[PW91] LaPt2GeSi (space group No. 129): calculated E_gap = 0.0 eV
[r2SCAN+D3(BJ)] InTe (space group R3m): calculated E_gap = 0.5 eV [measured: InTe (tetragonal TlSe-type, I4/mcm): band gap 0.4 eV (77 K, scanning tunnelling spectroscopy)]
[HSE06] Al3PAs2 (space group P3m1): calculated E_gap = 2.1 eV
[HSE06@PBE] lead(II) oxide (space group No. 31), 2D slab, 3L: calculated E_gap = 2.8 eV [measured: bulk PbO (phase not stated): band gap 2.8 eV]
[GFN1-xTB (tight binding)] SiGe3 (space group Cc): calculated E_gap = 0.0 eV
[HSE06] Al2NP (space group No. 160), (11-20) facet, thickness t = 3.4 Å: calculated E_gap = 3.6 eV
[HSE03] MgBiSbO6 (space group P42nm): calculated E_gap = 1.5 eV
[HSE06@PBE] Ga2GeSiO7 (space group No. 8), (010) facet, thickness t = 12.2 Å: calculated E_gap = 3.6 eV